Computed values

## AlB2-type LuB2
PBEsol results
lattice constant a: 3.216 angstrom
lattice parameter c: 3.657 angstrom
mass per unit volume: 9.967 g/cc
mean distance to the closest neighbouring atom: 2.106 angstrom
mean interatomic distance between lutetium and its 12 nearest neighbouring atoms: 2.606 angstrom
measured: a = 3.246, c = 3.704 Å (hexagonal), density 9.76 g/cm³ (hexagonal)

## PbTiO3 (No. 99), +2% biaxial strain in the (001) plane
PBEsol results
lattice constant a: 3.949 angstrom
lattice parameter c: 4.011 angstrom
mass per unit volume: 8.045 g/cc
mean distance to the closest neighbouring atom: 2.019 angstrom
smallest first-neighbour distance of lead: 2.542 angstrom
largest Pb–ligand distance in the first coordination shell: 2.817 angstrom
measured: unstrained PbTiO3 (P4mm): density 7.9 g/cm³ (single crystal); unstrained PbTiO3 (tetragonal, P4mm): a = 3.897, c = 4.144 Å

## GaAlBP3 (P3m1)
PBEsol results
lattice constant a: 3.629 angstrom
lattice parameter c: 9.100 angstrom
mass per unit volume: 3.207 g/cc
mean distance to the closest neighbouring atom: 2.163 angstrom

## Sc2InN3 (No. 71)
PBEsol results
lattice constant a: 3.215 angstrom
unit-cell parameter b: 4.531 angstrom
lattice parameter c: 9.563 angstrom
mass per unit volume: 5.883 g/cc
mean distance to the closest neighbouring atom: 2.221 angstrom

## zircon-type LuPO4 (No. 141)
PBEsol results
lattice constant a: 6.795 angstrom
lattice parameter c: 5.952 angstrom
mass per unit volume: 6.524 g/cc
mean distance to the closest neighbouring atom: 1.665 angstrom
measured: a = 6.792, c = 5.954 Å (zircon), density 6.53 g/cm³

## rock-salt ScS (No. 225)
PBEsol results
lattice constant a: 5.143 angstrom
mass per unit volume: 3.760 g/cc
mean distance to the closest neighbouring atom: 2.572 angstrom
mean interatomic distance between sulfur and its 6 nearest neighbouring atoms: 2.572 angstrom
measured: a = 5.172 Å (300 K, powder X-ray diffraction), density 3.59 g/cm³ (pycnometry)

## cubic perovskite LiBaF3, at 6 GPa
PBEsol results
lattice constant a: 3.870 angstrom
mass per unit volume: 5.764 g/cc
mean distance to the closest neighbouring atom: 2.096 angstrom
smallest first-neighbour distance of fluorine: 1.935 angstrom
largest F–ligand distance in the first coordination shell: 1.935 angstrom
change in cell volume: -6.268 %
measured: LiBaF3 (Pm-3m) at ambient pressure: density 5.2 g/cm³; LiBaF3 (inverse cubic perovskite, Pm-3m) at ambient pressure: a = 3.996 Å (X-ray powder diffraction)

## tetragonal rutile SnO2, +2.25% biaxial strain in the (001) plane
PBEsol results
lattice constant a: 4.878 angstrom
lattice parameter c: 3.167 angstrom
mass per unit volume: 6.643 g/cc
mean distance to the closest neighbouring atom: 2.070 angstrom
smallest first-neighbour distance of oxygen: 2.070 angstrom
largest O–ligand distance in the first coordination shell: 2.115 angstrom
measured: unstrained SnO2 (tetragonal, P42/mnm): a = 4.737, c = 3.185 Å, density 6.9 g/cm³

## Ge2SiC (No. 115), -1% uniaxial strain along [001]
r²SCAN results
lattice constant a: 3.579 angstrom
lattice parameter c: 5.095 angstrom
mass per unit volume: 4.715 g/cc
mean distance to the closest neighbouring atom: 2.146 angstrom
smallest first-neighbour distance of silicon: 2.315 angstrom
largest Si–ligand distance in the first coordination shell: 2.315 angstrom

## beta-cristobalite SiO2 (No. 122), +1% biaxial strain in the (001) plane
PBEsol results
lattice constant a: 5.052 angstrom
lattice parameter c: 7.326 angstrom
mass per unit volume: 2.134 g/cc
mean distance to the closest neighbouring atom: 1.620 angstrom
smallest first-neighbour distance of oxygen: 1.620 angstrom
largest O–ligand distance in the first coordination shell: 1.620 angstrom
measured: unstrained SiO2 (phase not stated): density 2.65 g/cm³ (crystalline); unstrained SiO2 (β-cristobalite, I-42d): a = 5.07, c = 7.17 Å

## rock-salt NaI
PBEsol results
lattice constant a: 6.406 angstrom
mass per unit volume: 3.787 g/cc
mean distance to the closest neighbouring atom: 3.203 angstrom
mean interatomic distance between sodium and its 6 nearest neighbouring atoms: 3.203 angstrom
measured: a = 6.47 Å (298 K), density 3.67 g/cm³ (undoped)

## CaGaSnH (No. 156)
PBEsol results
lattice constant a: 4.330 angstrom
lattice parameter c: 4.828 angstrom
mass per unit volume: 4.862 g/cc
mean distance to the closest neighbouring atom: 2.142 angstrom
mean interatomic distance between tin and its 3 nearest neighbouring atoms: 2.631 angstrom
measured: a = 4.385, c = 4.968 Å (diffraction)

## wurtzite CdS (P63mc)
PBEsol results
lattice constant a: 4.130 angstrom
lattice parameter c: 6.721 angstrom
mass per unit volume: 4.833 g/cc
mean distance to the closest neighbouring atom: 2.525 angstrom
measured: a = 4.136, c = 6.713 Å (hexagonal), density 4.9 g/cm³ (greenockite, 298 K)

## SrGaGeH (No. 156), +1% biaxial strain in the (0001) plane
PBEsol results
lattice constant a: 4.240 angstrom
lattice parameter c: 4.825 angstrom
mass per unit volume: 5.106 g/cc
mean distance to the closest neighbouring atom: 2.121 angstrom
smallest first-neighbour distance of gallium: 1.745 angstrom
largest Ga–ligand distance in the first coordination shell: 1.745 angstrom

## CdHgTe2 (No. 115)
PBEsol results
lattice constant a: 4.607 angstrom
lattice parameter c: 6.490 angstrom
mass per unit volume: 6.850 g/cc
mean distance to the closest neighbouring atom: 2.815 angstrom

## In2PSb (P3m1)
PBEsol results
lattice constant a: 4.368 angstrom
lattice parameter c: 7.220 angstrom
mass per unit volume: 5.322 g/cc
mean distance to the closest neighbouring atom: 2.622 angstrom

## InN, -1.6% biaxial strain in the (0001) plane
PBEsol results
lattice constant a: 3.484 angstrom
lattice parameter c: 5.793 angstrom
mass per unit volume: 7.027 g/cc
mean distance to the closest neighbouring atom: 2.143 angstrom
smallest first-neighbour distance of indium: 2.143 angstrom
largest In–ligand distance in the first coordination shell: 2.158 angstrom
measured: unstrained InN (hexagonal, P63mc): density 6.88 g/cm³ (298 K); unstrained InN (wurtzite, P63mc): a = 3.545, c = 5.703 Å (298 K)

## MgO
PBEsol results
lattice constant a: 4.211 angstrom
mass per unit volume: 3.585 g/cc
mean distance to the closest neighbouring atom: 2.105 angstrom
smallest first-neighbour distance of magnesium: 2.105 angstrom
largest Mg–ligand distance in the first coordination shell: 2.105 angstrom
measured: a = 4.2 Å (fcc), density 3.57 g/cm³ (periclase)

## B2 TiRu (No. 221), at 4.5 GPa
PBEsol results
lattice constant a: 3.027 angstrom
mass per unit volume: 8.913 g/cc
mean distance to the closest neighbouring atom: 2.622 angstrom
smallest first-neighbour distance of titanium: 2.622 angstrom
largest Ti–ligand distance in the first coordination shell: 2.622 angstrom
change in cell volume: -1.835 %
measured: TiRu (B2, Pm-3m) at ambient pressure: a = 3.067 Å

## cubic ZrC
PBEsol results
lattice constant a: 4.669 angstrom
mass per unit volume: 6.737 g/cc
mean distance to the closest neighbouring atom: 2.334 angstrom
smallest first-neighbour distance of zirconium: 2.334 angstrom
largest Zr–ligand distance in the first coordination shell: 2.334 angstrom
measured: a = 4.698 Å (face-centred cubic), density 6.7 g/cm³ (theoretical density)

## SnSi3 (No. 115), +0.75% biaxial strain in the (001) plane
r²SCAN results
lattice constant a: 4.063 angstrom
lattice parameter c: 5.720 angstrom
mass per unit volume: 3.570 g/cc
mean distance to the closest neighbouring atom: 2.446 angstrom
smallest first-neighbour distance of silicon: 2.406 angstrom
largest Si–ligand distance in the first coordination shell: 2.568 angstrom

## half-Heusler LiZnP
PBEsol results
lattice constant a: 5.684 angstrom
mass per unit volume: 3.736 g/cc
mean distance to the closest neighbouring atom: 2.461 angstrom
smallest first-neighbour distance of zinc: 2.461 angstrom
largest Zn–ligand distance in the first coordination shell: 2.461 angstrom
measured: a = 5.76 Å (filled zincblende)

## α-LiAlO2 (R-3m)
PBEsol results
lattice constant a: 2.805 angstrom
lattice parameter c: 14.20 angstrom
mass per unit volume: 3.393 g/cc
mean distance to the closest neighbouring atom: 1.963 angstrom
smallest first-neighbour distance of lithium: 2.103 angstrom
largest Li–ligand distance in the first coordination shell: 2.103 angstrom
measured: a = 2.799, c = 14.18 Å, density 3.401 g/cm³ (α)

## ZnSe, at 2 GPa
PBEsol results
lattice constant a: 5.578 angstrom
mass per unit volume: 5.525 g/cc
mean distance to the closest neighbouring atom: 2.415 angstrom
smallest first-neighbour distance of zinc: 2.415 angstrom
largest Zn–ligand distance in the first coordination shell: 2.415 angstrom
change in cell volume: -2.784 %
measured: ZnSe (F-43m) at ambient pressure: density 5.26 g/cm³ (300 K); ZnSe (cubic, F-43m) at ambient pressure: a = 5.667 Å